Computed values

crystal; symmetry; case; theory; remark; result; experimental value
cubic perovskite lanthanum gallate; -; -; HSE06@PBE; -; calculated minimum direct band gap 5.327 eV; LaGaO3 (Pnma): band gap 4.4 eV
AgK₅Se₃; P-62m, hexagonal; (0001) in-plane biaxial strain of -0.75%; DFT (PBEsol); -; atomic volume 35.2 A^3/atom; -
GeSiC₂; P-6m2, hexagonal; -; HSE06@PBE; -; calculated energy band gap 2.10 eV; -
NiAs-type molybdenum mononitride; -; -; PET-OMat-S (machine-learned potential); without LO-TO splitting; ω_max(Γ) 552 1/cm; -
LuGaO₃; C2/m, monoclinic; -; SevenNet-0+D3(BJ) (machine-learned potential); -; K0 134 GPa; -
Al₄ZrNa; Pm, monoclinic; -; DFT (PBEsol); -; mean Zr-site bond distance (CN = 14) 3.156 angstrom; -
Ba2LaFe3O9; P-3m1; +2% uniaxial strain along [11-20], other dimensions held; DFT (LDA); -; "nearest-neighbor distance averaged over all atoms 2.078 angstrom; minimum distance from La to its nearest neighbors 2.616 angstrom; maximum distance from La to its first-shell neighbors 2.767 angstrom"; -
Co₃Ge₂Se₂; R-3m, rhombohedral; uniaxially strained by -1.2% along [0001]; DFT (PBEsol); -; average transverse strain 0.340 %; -
K2LiVS4; Fddd; -1% biaxial strain in the (001) plane; r²SCAN+rVV10; -; hole conductivity effective mass (directional harmonic mean) 1.519 m₀; -
eta-Cu2In; P63/mmc; -; DFT (PBE); -; average DOS within approximately ±0.2 eV of the Fermi level 0.199 states/eV per atom; -
Ga₂La; P6/mmm, hexagonal; -; DFT (PBEsol); -; lowest q = 0 optical phonon frequency ν_opt (minus sign if imaginary) 61.64 1/cm; -
TiSiO4; I41md; -; DFT (PBE); -; atomic volume 9.3 A^3/atom; -
MgBa₃P₂O; P4/mmm, tetragonal; -; DFT (PBE); -; heat of formation -1.26 eV/atom; -
bcc Fe; Im-3m; -; DFT (PBE); -; "average DOS within approximately ±0.2 eV of the Fermi level 0.956 states/eV per atom; average band velocity magnitude at EF 3.899 10⁵ m/s; spin polarisation in the vicinity of the Fermi level 44.99 %; maximum site-projected spin moment 2.278 Bohr magnetons"; ordered moment 2.2 μB (for Fe, neutron scattering)
SiGe₂; P-6m2, hexagonal; -; PET-MAD-S 1.6 (machine-learned potential); -; heat of formation 0.02 eV/atom; -
SnTiS₄; Imma, orthorhombic; (001) in-plane biaxial strain of -4.5%; DFT (PBE); -; "strain energy per atom 24.72 meV atom⁻¹; average in-plane stress (σxx + σyy)/2 (tensile > 0) -4.140 GPa"; -